ordered Ge<sub>0.5</sub>Si<sub>0.5</sub>O<sub>2</sub>(010) surface (space group Cmmm, no. 65), 9.2 Å thick by rigid-ion Morse (force field) → surface energy σ 1.95 J/m2
orthorhombic germanium monosulfide, 2D sheet, 2L by PBE0@PBE → calculated band gap E<sub>g</sub> 2.75 eV [experimental value: GeS (Pnma): band gap 1.6 eV (nanostructure, 60 layers, absorption edge)]
GaAlNAs (space group P3m1), (11-20) surface, 5.4 Å film by PBE → mean NN distance 2.015 Å, slab thickness d between the centres of the outermost atoms 4.578 Å, minimum distance between any two atoms 1.815 Å
ruthenium cobalt silicide Ru<sub>2</sub>Co<sub>3</sub>Si<sub>5</sub> (space group P4/mmm, no. 123), (110) face, 6.1 Å thick by PBE → electron work function 4.74 eV